compound; symmetry; system; experiment; functional; V/N [Å³/atom]
KHfZr2O2N2; R3m; -; -; DFT-r2SCAN; 13.0
CaRh2Ga2; I4/mmm; -; -; DFT-r2SCAN; 18.1
Hf2Zr5B4N4; R3m; no spin; -; DFT-r2SCAN; 12.0
Ni3S8; R-3; -; -; DFT-r2SCAN; 16.2
ScTcC2; R3m; -; -; DFT-r2SCAN; 10.8
GaTeCl; Pnma; -; GaTeCl (Pnnm): volume 28.80 Å³/atom (diffraction); r2SCAN+rVV10; 30.0
CdAl2P4H4; I-4; -; -; HSEsol; 17.5
La7Al4Ge6; Cmmm; -; -; DFT-r2SCAN; 25.4
Ni6Ru2Al7Si2; P-31m; -; -; DFT-r2SCAN; 12.3
AgHg2AlTe4; I-42m; -; -; DFT-r2SCAN; 33.0
LaPdSb; P63mc; -; -; DFT-r2SCAN; 25.5
Re3Si4Te3; Im-3m; -; -; r2SCAN+rVV10; 18.1